1. Ba$_3$Lu$_2$O$_6$ (I4/mmm): DSH calculated E$_g$ 5.40 eV
2. LuTaN2O (Fmm2): B3PW91 calculated E$_g$ 2.84 eV
3. PtPbBiO$_6$ (P312), (0001)-plane biaxial strain: -1.2%: HSE06 calculated E$_g$ 0.00 eV
4. GdSH (P6$_3$/mmc): WC calculated E$_g$ 0.78 eV
5. SrMgMnPt$_2$ (I-4m2): r2SCAN (remark: not the ground state) calculated E$_g$ 0.00 eV
6. Sr$_3$Ag$_2$Mg$_2$P$_4$ (P-3m1), (10-10)-plane biaxial strain: -2%: CAM-B3LYP calculated E$_g$ 3.23 eV
7. TlMgInI2Br4 (C2): HSE06 calculated E$_g$ 3.20 eV
8. Hf$_2$Zr$_4$B$_3$C (C2): PBEsol (remark: doubtful: it relaxed to a cell whose proportions differ from the given one's by over 8%) calculated E$_g$ 0.00 eV
9. Cs2KAlCl6 (Fm-3m): HSE06 calculated E$_g$ 6.09 eV
10. Sr$_2$Au$_2$Sn (C2/m): HSE06 calculated E$_g$ 0.00 eV
11. BaF$_2$ (P-62m): HSE06 calculated E$_g$ 8.42 eV [experiment: BaF2 (phase not stated): band gap = 10.75 eV (4.2 K, direct, from n = 1, 2 exciton series extrapolation, exciton series in ε2)]
12. InGa2S2 (R3m): SG4 calculated E$_g$ 0.00 eV
13. lonsdaleite Si: CAM-B3LYP calculated E$_g$ 3.76 eV [experiment: band gap = 1.2 eV (4-layer polytype, optical transmission)]
14. BeZn$_5$S$_4$Te$_2$ (Cm): DD-r2SCANH calculated E$_g$ 2.33 eV
15. FeInF$_6$ (R-3): HSE06 (remark: not the ground state) calculated E$_g$ 5.03 eV
16. ZrAgIn (Cmcm): HSE06 calculated E$_g$ 0.00 eV
17. Pd$_3$PtAg$_2$S$_6$ (P-3m1), at a pressure of 4 GPa: PBEsol+DMFT calculated E$_g$ 0.78 eV
18. Ba$_2$LaTaO$_6$ (C2/m): r2SCAN+D3(BJ)+SOC calculated E$_g$ 4.13 eV
19. Sn$_2$Pb$_3$GeTe$_6$ (P1): HSEsol calculated E$_g$ 0.65 eV
20. Al$_2$Se$_3$ (Cc): HSE06 calculated E$_g$ 2.90 eV [experiment: band gap = 3.1 eV]
21. ordered Hf$_{0.5}$Ti$_{0.5}$Ge$_2$ (Amm2), (001)-plane biaxial strain: -2.4%: HISS+SOC calculated E$_g$ 0.00 eV
22. Ba2Er2O5 (C2/m): PBEsol calculated E$_g$ 0.43 eV
23. NaCaIrH$_6$ (F-43m): DSH (remark: doubtful: the k-points may have missed a band edge, or a crossing of bands) calculated E$_g$ 6.18 eV
24. Cu$_2$Te (C2/m): HSE06+D3(BJ) calculated E$_g$ 0.00 eV [experiment: Cu2Te (phase not stated): optical gap = 1.08 eV]
25. Ti$_4$CuAg (Cmmm): r2SCAN+rVV10 calculated E$_g$ 0.00 eV
26. LiAlO$_2$ (R-3m): DD-RSH-CAM calculated E$_g$ 7.64 eV
27. BaAg$_2$Zn (R-3m): HSE06 calculated E$_g$ 0.00 eV
28. FePtNi$_{10}$ (C2/m), -1.6% [010] uniaxial strain: PBEsol+DMFT calculated E$_g$ 0.00 eV
29. CsRbCd$_2$P$_2$ (P4mm): LDA calculated E$_g$ 0.33 eV
30. Ge$_3$N$_4$ (I-43d): evGW0@r2SCAN calculated E$_g$ 3.74 eV
31. NiTe (R-3m), -1% [1-100] uniaxial strain: HSE06+D3(BJ) calculated E$_g$ 0.00 eV
32. MgGa$_2$SiN$_4$ (I-42m), (001)-plane biaxial strain: +3%: HSE06 calculated E$_g$ 3.91 eV